DFT results

With HSE06, we obtain for F<sub>5</sub>H<sub>3</sub>NP (#14) a theoretical direct band gap of 10.06 eV and a theoretical energy gap including spin-orbit interaction of 10.06 eV.
With r2SCAN, we obtain for Sc6RhZn5 (Cmmm) a mean atoms-in-molecules (AIM) basin volume for Sc of 11.9 Å3, a mean atoms-in-molecules (AIM) basin volume for Rh of 28.3 Å3 and a mean atoms-in-molecules (AIM) basin volume for Zn of 23.6 Å3.
With r²SCAN+U+rVV10, we obtain for RbMnSbCl6 (P312) a m<sub>h</sub>* (ab plane) of 32 m_0 and a c-axis hole mass m<sub>h</sub>,c of 29 m_0.
Calculations on Cr<sub>3</sub>F<sub>19</sub>Sr<sub>5</sub> (#1) with r²SCAN+U yield an E<sub>form</sub> of -3.73 eV per atom.
Calculations on Cs<sub>4</sub>CuK<sub>2</sub>O<sub>8</sub>Si<sub>2</sub> (#136) with r²SCAN+U yield a Cs 5p orbital occupancy per atom of 5.9, an occupied Cs 5p band center relative to the valence band maximum of -8.01 eV, a K 3p orbital occupancy per atom of 6.0, an occupied K 3p band center relative to the valence band maximum of -12.64 eV, a Cu 3d orbital occupancy per atom of 9.3 and an occupied Cu 3d band center relative to the valence band maximum of -3.70 eV.
With r²SCAN+U+rVV10, we obtain for CoSeO3·H2O (P2_1/c) an asymptotic Curie temperature of -41 K.
With r2SCAN, we obtain for IrLa<sub>4</sub> (#141) a La 5d orbital occupancy per atom of 2.2, a centre of gravity of the occupied La 5d states with respect to the Fermi energy of -1.38 eV, a La 4f orbital occupancy per atom of 0.1, a centre of gravity of the occupied La 4f states with respect to the Fermi energy of -1.70 eV, an Ir 5d orbital occupancy per atom of 7.9 and a centre of gravity of the occupied Ir 5d states with respect to the Fermi energy of -3.05 eV.
With r²SCAN+U, we obtain for NaO<sub>4</sub>V<sub>2</sub> (#15) an EFG V<sub>zz</sub> (Na) of -1.22 ×10²¹ V/m², a η<sub>Q</sub>(Na) of 0.41, a magnitude of the Na quadrupole coupling constant of 3.06 MHz, a highest NQR transition frequency for Na of 1.57 MHz, an EFG V<sub>zz</sub> (V) of 4.32 ×10²¹ V/m² and a η<sub>Q</sub>(V) of 0.83.
Calculations on Cu<sub>4</sub>Ge<sub>4</sub>Nb<sub>5</sub> (#87) with r2SCAN yield a stiffness coefficient c<sub>11</sub> of 274 GPa, a stiffness coefficient c<sub>12</sub> of 143 GPa, a stiffness coefficient c<sub>13</sub> of 130 GPa, a stiffness coefficient c<sub>33</sub> of 278 GPa, a stiffness coefficient c<sub>44</sub> of 114 GPa and a stiffness coefficient c<sub>66</sub> of 89.2 GPa.
Calculations on Rb2NpCl6 (Fm-3m) with r²SCAN+rVV10 yield a volume of 30.1 Å³ per atom.
In experiments on TiCl4 (P21/c), the volume is 29.62 Å³/atom (150 K, diffraction). With r²SCAN+rVV10, we obtain for titanic chloride (#14) a volume of 28.7 Å³ per atom.
Calculations on beta-SrCN2 (R-3m) with r²SCAN shifted to the HSE06 gap yield a direct absorption onset at α = 1 μm⁻¹ of 5.48 eV, a theoretical blueshift of the absorption onset from the bandgap of 1.09 eV, a direct absorption onset at α = 10 μm⁻¹ of 6.00 eV, an optical absorption coefficient for vertical transitions at a wavelength of 589 nm of 0.00 per μm and a maximum theoretical PV efficiency for a 0.5-micrometer-thick absorber (direct absorption only) of 0.0 %.
With r2SCAN, we obtain for LaRh3Sn2 (P6/mmm) an interband imaginary permittivity ε″ at 3 eV of 9.3 and an interband imaginary permittivity ε″ at 5 eV of 8.3.
With r²SCAN+rVV10, we obtain for Rb2Al2Sb3 (C2/m) an Al–Sb nearest-neighbor distance of 2.69 Å and a Rb–Sb nearest-neighbor distance of 3.55 Å.
With r2SCAN, we obtain for InMn<sub>8</sub>Nb<sub>3</sub> (#8) a ρλ along the worst axis of 63.5 ×10⁻¹⁶ Ω m².
With r2SCAN, we obtain for BaKO<sub>4</sub>Ta (#107) a splitting of the top two valence bands of 0.00 eV.